Benchmark for sillenite Bi12SiO20

Poisson's ratio: calculated: PBE0 0.307; r2SCAN meta-GGA 0.288; DFT (PBE) 0.288; optB86b-vdW 0.271; PBE+D3 0.27; revPBE+D3 0.265; HSEsol 0.284; vdW-DF3-opt2 0.271; BEEF-vdW 0.281; DFT-LDA 0.276; rVV10 0.277; HSE06 hybrid DFT 0.31; DFT (PBEsol) 0.274; r2SCAN+rVV10 0.281 | measured: 0.28
C12: calculated: PBE0 27.5 GPa; r2SCAN meta-GGA 30.6 GPa; MS2 31.1 GPa; r2SCAN+D3 32.6 GPa; LAK 29.3 GPa; rev-vdW-DF2 29.3 GPa; DFT-LDA 35.7 GPa; HSE06 hybrid DFT 26.7 GPa; r2SCAN+D4 32.4 GPa; SCAN 36.1 GPa; HSE06+D3 32.3 GPa; r2SCANh 30.7 GPa; DFT (PBE) 24.7 GPa; DFT (PBEsol) 30.5 GPa | measured: 28 GPa (295 K); 29.7 GPa (cubic, single crystal, 298 K); 30.2 GPa; 29.4 GPa (sillenite)
Electronic dielectric constant: calculated: r2SCAN meta-GGA 5.63; r2SCANh 5.34; r2SCAN shifted to the HSE06 gap+SOC 5.29; r2SCAN shifted to the HSE06 gap 5.08; HSE06 hybrid DFT 5.23 | measured: 5.7 (long-wavelength limit of the refractive index squared)